Computed values

We ran PET-MAD-S 1.6 (machine-learned potential) on Au2Ag2Sr (I4/mmm) and found that its mean atomic volume is 22.6 Å³/atom.
When Co4W3Nb2 (P-3m1) is calculated with PBEsol (remark: doubtful: this method may have relaxed the cell to another structure than the given one), the mean atomic volume is 13.8 Å³/atom.
When InSc2N3 (P-3m1) (at 2 GPa) is calculated with PBEsol, the mean atomic volume is 11.5 Å³/atom.
We ran BLYP on VCu2NaSe4 (P-42m) and found that its mean atomic volume is 30.6 Å³/atom.
We ran MS-PBEl on Ti2CuAl3 (P3m1) and found that its mean atomic volume is 16.0 Å³/atom.
When Bi2ZnSrCs2 (P-4m2) is calculated with r2SCAN, the mean atomic volume is 42.5 Å³/atom.
We ran optB88-vdW on Sn3PbTe4 (Cmmm) and found that its mean atomic volume is 34.3 Å³/atom.
We ran r²SCAN+SOC on InZnSc2 (P4/mmm) and found that its mean atomic volume is 20.3 Å³/atom.
When ZrHf2N (Immm) is calculated with PBEsol, the mean atomic volume is 17.2 Å³/atom.
When A15 NiV3 is calculated with r2SCAN, the mean atomic volume is 12.5 Å³/atom.
We ran r²SCANh on NiO (R-3m) (-3% uniaxial strain along [1-100]) and found that its mean atomic volume is 8.9 Å³/atom. Experimentally, unstrained NiO (Fm-3m) has a volume of 9.08 Å³/atom (diffraction).
When Ca5SrSb3At3 (Cm) (at 6 GPa) is calculated with rSCAN, the mean atomic volume is 31.6 Å³/atom.
When AlB4N5 (I-4) (+1.5% biaxial strain in the (001) plane) is calculated with PET-MAD-S 1.6 (machine-learned potential), the mean atomic volume is 6.8 Å³/atom.
When Ta2W5 (R-3m) is calculated with PET-MAD-S 1.6 (machine-learned potential), the mean atomic volume is 16.5 Å³/atom.
We ran SevenNet-l3i5 (machine-learned potential) on CdNi2Sc3 (P4/mmm) and found that its mean atomic volume is 18.3 Å³/atom.
When ordered Hg0.5Zn0.5S0.875Se0.125 (P3m1) is calculated with r2SCAN, the mean atomic volume is 23.0 Å³/atom.
When CrZrN (P4/nmm) is calculated with HSE06, the mean atomic volume is 12.0 Å³/atom.
We ran HSE06 on AlAgAuY (F-43m) and found that its mean atomic volume is 19.7 Å³/atom.
When MoZrS4 (Pm) is calculated with r²SCAN+D3(BJ), the mean atomic volume is 19.8 Å³/atom.
When tetragonal perovskite HfSrO3 (+3% biaxial strain in the (100) plane) is calculated with PBEsol, the mean atomic volume is 14.0 Å³/atom.
We ran BLYP on Sn2GeSi (Pmm2) (-2.25% uniaxial strain along [010]) and found that its mean atomic volume is 30.6 Å³/atom.
When IrNaK2F6 (Fm-3m) is calculated with LDA, the mean atomic volume is 13.6 Å³/atom.
When Ca3SSe2 (Immm) is calculated with PBEsol, the mean atomic volume is 24.3 Å³/atom.
We ran rev-vdW-DF2 on CsInBr2 (R-3m) (+2.25% biaxial strain in the (0001) plane) and found that its mean atomic volume is 42.6 Å³/atom.